First-principles data

With r²SCAN, we obtain for the (100) surface of Ca2MgNi2 (Immm) (slab thickness = 12.4 Å) a mean distance to the nearest neighbour of 2.603 Å, a distance between the film's outermost nuclei of 10.57 Å and a shortest distance between two atoms of 2.288 Å.
Calculations on the point defect Mo_Ta (next to 3 Ge, 5 Si, 2 Ta and 2 Ti) in Ta2Ti6Si5Ge3 (Pm) (1 of 4 replaced) with rev-vdW-DF2 yield a density of states within about 0.4 eV of the Fermi level of 0.606 states/eV per atom.
Calculations on the point defect Al_Ga (site 1 of 3) in Ca4MgGa3 (P4/mmm) (1 of 12 replaced) with PBEsol yield a density of states within about 0.4 eV of the Fermi level of 0.488 states/eV per atom.
With BEEF-vdW, we obtain for Ba3Sr3Mg3Zn2HgN3 (Pmmm) a volume of 26.9 Å³ per atom.
With PET-OMat-S (machine-learned potential), we obtain for the (10-10) surface of ordered Cs0.25Rb0.75Au (R-3m) (slab thickness = 8.3 Å) a surface energy of 0.15 J/m².
With r²SCAN, we obtain for the point defect Sn_Ga in Sr2CuGaO3S (P4/nmm) (doped with 25% tin) a lattice constant a of 3.934 Å, a lattice constant c of 15.71 Å, a mean distance from the doped site to its 5 nearest neighbours of 2.064 Å and a change in volume per atom of 3.744 %.
With r²SCAN+D3(BJ), we obtain for ordered GaTe0.25S0.75 (Cm) a calculated widest gap near the Fermi level of 1.557 eV and a calculated gap between filled and empty levels of 1.557 eV.
With r²SCAN, we obtain for the point defect Ca_W in 2H-WTe2 (P63/mmc) (1 of 8 replaced) (remark: doubtful: it includes the strain energy of another functional's geometry) a substitution energy of 0.02 eV.
With MS0, we obtain for Ag7Cu2 (C2/m) a density of states within about 0.4 eV of the Fermi level of 0.265 states/eV per atom.
With rVV10, we obtain for HfZrVTeSe5 (P1) a calculated band gap of 0.00 eV.
With HSE06, we obtain for the (010) surface of CsThS2F (P21/m) (8.4 Å film) a mean distance to the nearest neighbour of 2.503 Å, a distance between the film's outermost nuclei of 9.051 Å and a shortest distance between two atoms of 2.150 Å.
With HSE06, we obtain for the point defect In_Sb in Hf6IrSb2 (P31m) (1 of 6 replaced) a substitution energy of 1.52 eV.
With HSE06, we obtain for the point defect Va_Sb^0 (site 2 of 3) in Sn2BiSb3Te8 (Cm) (relative to the pure elements, supercell of 42 atoms) (remark: doubtful: it includes the strain energy of another functional's geometry) a formation energy of 1.38 eV.
With HSE06, we obtain for SnC2N4 (Pn-3m) a volume of 27.5 Å³ per atom.
With PBEsol, we obtain for the (11-20) surface of Sc4SnBiN2 (P-6m2) (slab thickness = 5.0 Å) a surface energy of 1.45 J/m².
With HSE06, we obtain for the (11-20) surface of Mo2GaC (R3m) (4.5 Å film) a work function of 4.07 eV.
With r²SCAN, we obtain for Pd2Si (Fm-3m) a density of states within about 0.4 eV of the Fermi level of 0.464 states/eV per atom.
With r²SCAN+D3(BJ), we obtain for the point defect P_Se (site 2 of 3) in Ga8TeSe3S4 (P1) (1 of 6 replaced) a substitution energy of 1.64 eV.
Calculations on the point defect Zr_Np in NpIn3 (Pm-3m) (1 of 8 replaced) with r²SCAN (remark: doubtful: the moment doesn't fit the electron count, so bands are partly filled on this k-mesh) yield a net spin moment of the cell of 6.859 μB and a largest spin moment on one atom of 4.084 μB.
With N12, we obtain for the point defect Cu_Al in Mo3Co3Al2 (R32) (1 of 8 replaced) (remark: doubtful: it includes the strain energy of another functional's geometry) a substitution energy of 1.11 eV.
With PBEsol, we obtain for Ge substituting for Si (next to 4 Mo, 3 Si and 3 Ti) in Ti4Mo2Si5 (C2/c) (1 in 20) a density of states within about 0.4 eV of the Fermi level of 0.511 states/eV per atom.
With rSCAN, we obtain for Ta4Pt5 (I4/mmm) a calculated band gap of 0.00 eV.
Calculations on the point defect Sb_Mn in quadruple perovskite CaCu3Mn4O12 (1 of 8 replaced) with r²SCAN+rVV10 yield a largest spin moment on one atom of 2.894 μB.
With HSE06, we obtain for C substituting for O (site 3 of 4) in YInO3 (P63cm) (1 in 18) a calculated widest gap near the Fermi level of 2.169 eV, a calculated gap between filled and empty levels of 2.169 eV, a net spin moment of the cell of 2 μB and a largest spin moment on one atom of 1.176 μB. In experiments on undoped YInO3 (P63cm), the band gap is 3.8 eV (powder, diffuse reflectance edge).